DFT results

Fe15 Ge1 in Cmmm | r2SCAN | site moments (Ge) -0.11 μB
Co7 W1 in P6̄m2 | r2SCAN | site moments (W) -0.49 μB
Ag2CdGaF8 in P2/m | r2SCAN | site moments (Ag) 0.33 μB
perovskite CeLuO₃ | r2SCAN+U | site moments (Ce) 0.94 μB
Br2 F1 Pu1 in P6₃/mmc | r2SCAN+rVV10 | site moments (Pu) 4.46 μB
Hf3 Nb1 V8 in R3m | r2SCAN | site moments (Nb) -0.18 μB
Ag2 Ce1 I6 K1 in R3̄ | r2SCAN+U | site moments (Ce) 1.03 μB
C8H12N2NiO4S2 in P21 | r2SCAN+rVV10 | site moments (Ni) 1.64 μB
Ag1 Cl6 Li1 Pu1 in P3̄1c | r2SCAN+U | site moments (Pu) 3.91 μB
CsRbNbCl6 in P-31c | r2SCAN+rVV10 | site moments (Nb) 0.64 μB
Cr2 O6 Re1 in P4₂/mnm | r2SCAN+U | site moments (Cr) 2.44 μB | site moments (Re) 0.57 μB [measured: ordered moment = 1.63 μB (for Cr, 2 K, neutron powder diffraction), ordered moment = 0.26 μB (for Re, 2 K, neutron powder diffraction)]
Ge1 Mn1 Zr1 in P4/nmm | r2SCAN | site moments (Zr) -0.09 μB | site moments (Mn) 3.66 μB | site moments (Ge) -0.05 μB